Calculated properties

hexagonal GeO₂, Br_O center, 1 in 18 by BLYP (remark: doubtful: it includes the strain energy of another functional's geometry) => substitution energy 3.65 eV
2H-TaS₂ by LDA (remark: doubtful: it includes the strain energy of another functional's geometry) => formation energy -1.21 eV/atom [expt.: formation enthalpy -354 kJ/mol (powder, Kubaschewski's thermochemical tables)]
W₂MoS₆ (#8), atomically thin sheet, 1 layer by SevenNet-l3i5 (machine-learned potential) (remark: doubtful: it includes the strain energy of another functional's geometry) => formation energy -0.86 eV/atom
KLaTi₂O₆ (#8), neutral V_O center (site 2 of 4), 30-atom cell, from the pure elements by PBE => formation energy 4.49 eV
SnSi₂Ge₃ (#156), Ga_Sn center, 1 in 4 by PBEsol => lattice constant a 4.032 Å, lattice constant c 9.926 Å, mean distance from the doped site to its 4 nearest neighbours 2.416 Å, change in volume per atom -1.967 %
Sn₃GeSSe₇ (#6) by SevenNet-0+D3(BJ) (machine-learned potential) (remark: without LO-TO splitting) => highest zone-center phonon 264 cm-1
YGaO3 (C2/m), (001) surface, 12.0 Å film by HSE06@PBE => calculated smallest direct gap 3.459 eV
Hf₃Zr₃Pd₂Si₈ (#6), Al_Si center (site 3 of 8), 6.25% Al by r²SCAN+D3(BJ)-ATM => density of states within about 0.4 eV of the Fermi level 0.359 states/eV per atom
InGa₂As₂Sb (112̄0) (#156), 4.2 Å film by PET-OMAD-S (machine-learned potential) => surface energy 0.46 J/m2
K₄I₃Cl (#221), Te_Cl center, 1 in 4 by HSE06+D3(BJ) => calculated widest gap near the Fermi level 2.318 eV, calculated gap between filled and empty levels 1.285 eV, net spin moment of the cell 1 μB, largest spin moment on one atom 0.463 μB
SnGe₃S₅Se₃ (#8) by PBEsol => energy of mixing from Sn4S5Se3 and Ge4S5Se3 in the Cm structure 9.045 meV/atom
Pb₃SSeTe (112̄0) (#156), 6.5 Å film by PBEsol => electron affinity 4.05 eV
SnSi₂ (112̄0) (#156), 6.2 Å film, hydrogen-capped by PBEsol => distance between the film's outermost nuclei other than H 4.272 Å, shortest distance between two atoms other than H 2.343 Å
BaTa₂O₆ (#55) by PBE => calculated smallest direct gap 3.636 eV [expt.: BaTa2O6 (tetragonal, P4/mbm): band gap 3.8 eV]
Pb₂ZrTiO₆ (#107) by r2SCAN (remark: doubtful: it includes the strain energy of another functional's geometry) => formation energy -2.68 eV/atom
Ag, (11-20) film, about 7 Å thick by PBE => calculated band gap 0.00 eV
wolframite-type NiWO₄ (001), 9.8 Å film by PBEsol => mean distance to the nearest neighbour 1.846 Å, distance between the film's outermost nuclei 9.046 Å, shortest distance between two atoms 1.764 Å
BN (#187), atomically thin sheet, 2 layers by r²SCAN+rVV10 => cleavage energy 0.39 J/m2
BaSrZrTiO₆ (#216) by LDA => bulk modulus 186 GPa
rock-salt TaC (001) (#225), 9.0 Å film by PBE => density of states within about 0.2 eV of the Fermi level 0.324 states/eV per atom
Al₃In₂As₃Sb₂ (#8), neutral V_As center (site 2 of 3), 30-atom cell by PBEsol => mean outward shift of the defect site's first shell of neighbours -0.185 Å, largest shift of a host atom 1.046 Å
Hf₅NbC₆ (#164), W_Nb center, 1 in 4 by r²SCAN+D3(BJ) => density of states within about 0.4 eV of the Fermi level 0.190 states/eV per atom
antifluorite Li2Se (Fm-3m), (110) surface, 17.0 Å film by PBE+D3(BJ) => ionization potential 5.21 eV
Na3LiH4 (Pm-3m) by PBE => hole mass (harmonic mean over directions) 1.022 m_e
Y₆TaNbO₁₄ (#12) by r2SCAN => hole mass (harmonic mean over directions) 1.786 m_e
α-Sr₂VO₄ (001), 12.6 Å film by r²SCAN+rVV10 (remark: doubtful: it includes the strain energy of another functional's geometry) => surface energy 0.89 J/m2
SnS₂ (001) (#227), 5.3 Å film by PBE => mean distance to the nearest neighbour 2.496 Å, distance between the film's outermost nuclei 3.006 Å, shortest distance between two atoms 2.481 Å
Cs₂TlFeF₆ (#225), Hg_Tl center, 1 in 4 by LDA => lattice constant a 8.929 Å, mean distance from the doped site to its 6 nearest neighbours 2.538 Å, change in volume per atom -1.363 %
Hf₂ZrBC₂ (#156) by PBE => lattice constant a 3.315 Å, lattice constant c 8.323 Å
delafossite LuAgO₂ (#166) by HSE06@PBE => calculated widest gap near the Fermi level 3.619 eV, calculated gap between filled and empty levels 3.619 eV
Lu₂TaNbO₈ (#3), neutral V_O center (site 4 of 4), 24-atom cell by r²SCAN0 => calculated widest gap near the Fermi level 3.428 eV, calculated gap between filled and empty levels 2.570 eV
LiTi₃Se₆ (#164), neutral V_Se center (site 1 of 3), 30-atom cell by PBE+D3(BJ) => mean outward shift of the defect site's first shell of neighbours 0.285 Å, largest shift of a host atom 0.305 Å